Simulation summary

Crystal & Symmetry & Case & experiment & Functional & Remark & Result \\
\hline
Ta2AgAl5 & P4/mmm, tetragonal & - & - & revPBE & - & density of states within about 0.4 eV of the Fermi level 0.518 states/eV per atom \\
In2PSb(11-20) & R-3m, rhombohedral & film thickness 8.0 Å & - & r²SCAN & - & density of states within about 0.2 eV of the Fermi level 0.344 states/eV per atom \\
InTe & I4/mcm & (101) surface, 8.1 Å film & - & HSEsol & - & electron affinity 4.0 eV \\
CoAl & P-6m2 & (11-20) surface, 6.8 Å film & - & LDA & doubtful & spin polarisation near the Fermi level -35.76 % \\
LiAgCl2(1 1 0) & P4/mmm, tetragonal & film thickness 10.7 Å & - & HSE06@PBE & - & ionization energy 6.2 eV \\
GeTe & - & slab cut parallel to the (100) plane, ≈12 Å thick, Ge → Cd substitution at the outermost Ge sites & - & LDA & - & density of states within about 0.2 eV of the Fermi level 0.343 states/eV per atom \\
monteponite (CdO) & - & - & a = 4.69 Å & PBE & - & lattice constant a 4.783 Å \\
Ba4Cu2O3S3 & P1 & neutral F interstitial, 36-atom cell & - & r²SCAN & - & calculated gap between filled and empty levels 0.000 eV \\
BiSbSeTe2 & P1 & Ge substituting for Bi (next to 1 Se and 5 Te), 1 in 6 & - & LDA & doubtful: it includes the strain energy of another functional's geometry & substitution energy 0.4 eV \\
2H-GaAs(11-20) & - & film thickness 10.0 Å & - & PBEsol & - & mean distance to the nearest neighbour 2.443 Å; distance between the film's outermost nuclei 8.436 Å; shortest distance between two atoms 2.414 Å \\
HgCd2S2Se & P3m1 & Ga substituting for Cd (next to 1 S and 3 Se), 1 in 8 & - & PBEsol & - & lattice constant a 4.186 Å; lattice constant c 10.24 Å; mean distance from the doped site to its 4 nearest neighbours 2.422 Å; change in volume per atom -0.430 % \\
CsO3Cl(1 0 0) & Pmn21, orthorhombic & film thickness 13.1 Å & - & HSE06@PBE & - & ionization energy 7.4 eV \\
W3Mo2(0 1 0) & Fmmm, orthorhombic & film thickness 6.7 Å & - & PET-OMat-S (machine-learned potential) & - & surface energy 3.1 J/m2 \\
LuIn3 & Pm-3m & (111) surface, 10.4 Å film & - & revPBE+D3(BJ) & doubtful: it includes the strain energy of another functional's geometry & surface energy 1.1 J/m2 \\
cubic GaP(1 1 0) & - & film thickness 3.9 Å & electron affinity 3.45 eV (single crystal, (110) face, cleaved surface, approximate preliminary value, photoemission) & HSE06@PBE & - & electron affinity 3.4 eV \\
ZrSnSe4 & P2/m, monoclinic & two-dimensional crystal, 1 ML & - & LDA & - & work function 6.0 eV \\
TiO & P-62m & (10-10) surface, 11.4 Å film & - & PBE+rVV10L+U & doubtful: it includes the strain energy of another functional's geometry & surface energy 2.1 J/m2 \\
Ta2WCN2(0 1 0) & Amm2, orthorhombic & film thickness 4.4 Å & - & vdW-DF & - & density of states within about 0.2 eV of the Fermi level 0.875 states/eV per atom \\
InGa3Al2P6 & P3m1, trigonal & neutral In_Ga center (site 2 of 3), supercell size: 36 atoms & - & PBE & - & mean outward shift of the defect site's first shell of neighbours 0.139 Å; largest shift of a host atom 0.143 Å \\
InAl2AsSb2 & I-4m2, tetragonal & neutral In_i center, 30-atom cell, chemical potentials of the pure elements & - & SevenNet-0 (machine-learned potential) & - & formation energy 1.6 eV \\
Ca2MgPdZn & Imm2 & (100) surface, 4.4 Å film & - & PBEsol & - & mean distance to the nearest neighbour 2.659 Å; distance between the film's outermost nuclei 2.769 Å; shortest distance between two atoms 2.459 Å \\
Sc3In2N5(1 0 0) & C2/m, monoclinic & film thickness 18.4 Å & - & PBE & - & calculated band gap 0.0 eV \\
HfZrSe4 & C2/m, monoclinic & two-dimensional crystal, 3 monolayers & - & r2SCAN+rVV10 & - & electron affinity 5.2 eV \\
Na2ReIBr5 & - & two-dimensional crystal & - & r²SCAN & - & electron affinity 4.9 eV \\
rutile-type RuO2 & - & neutral B_i center, supercell size: 24 atoms & - & AM05 & - & density of states within about 0.4 eV of the Fermi level 0.527 states/eV per atom \\
In2Ga6Te3Se5 & P3m1, trigonal & Sn_Ga center (site 1 of 6), doped with 16.7% tin & - & revPBE+D3(BJ) & - & calculated gap between filled and empty levels 0.000 eV \\
α-MgSO4 & - & - & formation enthalpy -2.2195 eV/atom (298 K) & r2SCAN+D4 & doubtful: it includes the strain energy of another functional's geometry & formation energy -2.2 eV/atom \\
HfNi2Si2(1 0 0) & I4/mmm, tetragonal & film thickness 7.4 Å & - & PBEsol & - & mean distance to the nearest neighbour 2.334 Å; distance between the film's outermost nuclei 6.013 Å; shortest distance between two atoms 2.210 Å \\
orthorhombic PdSi & - & - & a = 5.599, b = 3.381, c = 6.133 Å (diffraction, on the paper's own axes), density 7.69 g/cm³ & PBE & - & lattice constant a 5.621 Å; lattice constant b 3.465 Å; lattice constant c 6.200 Å; density 7.397 g/cm³; mean distance to the nearest neighbour 2.459 Å; shortest distance between two atoms 2.459 Å \\
AuCu5(0 0 1) & P2/m, monoclinic & film thickness 6.4 Å & - & EAM (force field) & - & surface energy 1.3 J/m2 \\
SrPd2As2(1 0 0) & P4/nmm, tetragonal & film thickness 9.0 Å & - & WC & - & work function 3.8 eV \\
Sn5SiGe6 & P31m, trigonal & neutral V_Sn center (site 1 of 2), 36-atom cell, chemical potentials of the pure elements & - & r²SCAN & doubtful & formation energy 2.6 eV \\